First-principles data

CdGa2S4 (Ama2)
functional: r²SCAN+D3(BJ)
electron effective mass: 0.25 m_0
measured: CdGa2S4 (I-4): electron mass 0.19 m_e (single crystal, in the basal plane, 10 K, analysis of measured exciton spectra)

Al6As2PSb3 (P31m)
functional: r²SCAN
electron effective mass: 0.15 m_0

24H-CdI2
functional: PBE+D3(BJ)
electron effective mass: 0.74 m_0

seifertite (SiO2) (Pbcn)
functional: r²SCAN
electron effective mass: 0.41 m_0
measured: SiO2 (amorphous): electron mass 0.5 m_e (film, tunnelling effective mass, thermally grown thin oxide, Fowler-Nordheim tunnelling)

GaAlSbAs (Cm)
functional: PW91
remark: doubtful
electron effective mass: 0.04 m_0

Al5InP3As3 (P1)
functional: PBE
remark: doubtful
electron effective mass: 0.34 m_0

WSSe (R3m)
functional: PBE+D3(BJ)
electron effective mass: 0.49 m_0

ordered In0.5Ga0.5Se (P6_3mc)
functional: PBE+D3(BJ)
electron effective mass: 0.08 m_0

Cs4NaLiGa2Cl12 (R3m)
functional: PBE+D3(BJ)
electron effective mass: 0.79 m_0

Mg2SnGeO6 (R3)
functional: r²SCAN
electron effective mass: 0.31 m_0

K2Pb2Si2O7 (P-3)
functional: r²SCAN
electron effective mass: 0.56 m_0

MgCd2Cl6 (P-31m), sheet, 1 layer
functional: revPBE+D3(BJ)
electron effective mass: 1.56 m_0

CsRbPt3S4 (Fmm2)
functional: r²SCAN
remark: doubtful
electron effective mass: 0.99 m_0

ordered Cs0.8Rb0.2F (C2/m)
functional: PBE
electron effective mass: 0.43 m_0

ScTaN2O (Cmmm)
functional: revPBE
remark: doubtful
electron effective mass: 0.41 m_0

PbF4 (I4/mmm), two-dimensional crystal, 3 layers thick
functional: PBE+D3(BJ)
electron effective mass: 0.83 m_0

TiSiN2O (Cc)
functional: PBEsol
remark: doubtful
electron effective mass: 4.53 m_0

ordered Sc0.8In0.2N (C2/m)
functional: PBE
electron effective mass: 0.41 m_0

K4AgAuP2 (C2/m)
functional: PBEsol
electron effective mass: 0.29 m_0

RbKGeF6 (P3m1)
functional: PBE
electron effective mass: 0.67 m_0

CsRbSnI2Br4 (I-4m2)
functional: PBEsol
electron effective mass: 0.27 m_0

MgCdHgZnS4 (P3)
functional: PBEsol
electron effective mass: 0.13 m_0

3R-MoSSe (R3m), two-dimensional crystal, 1 monolayer
functional: optB86b-vdW
remark: doubtful
electron effective mass: 0.55 m_0

Al4AsSb3 (P-43m)
functional: PBE+D3(BJ)
electron effective mass: 0.17 m_0

Pb8TeSSe6 (P2/m)
functional: rev-vdW-DF2
remark: doubtful: the gap is so narrow that the bands may be inverted
electron effective mass: 0.13 m_0

ordered In0.2Al0.8Sb (Imm2)
functional: vdW-DF-cx
electron effective mass: 0.06 m_0

tetragonal SrHfO3 (I4/mcm)
functional: LDA
electron effective mass: 0.61 m_0

Cs3As2I9 (P-3m1)
functional: r²SCAN
electron effective mass: 0.27 m_0

Bi4PO4Cl (C2/m)
functional: PBEsol
remark: doubtful: the gap is so narrow that the bands may be inverted
electron effective mass: 0.15 m_0

Al4PBi2Sb (I-42m)
functional: PBEsol+D3
electron effective mass: 0.26 m_0

Sn2GeSe6 (C2/m)
functional: r²SCAN+D3(BJ)
remark: doubtful: the gap is so narrow that the bands may be inverted
electron effective mass: 0.27 m_0

CaY2Se4 (P2/m)
functional: PBEsol
electron effective mass: 0.39 m_0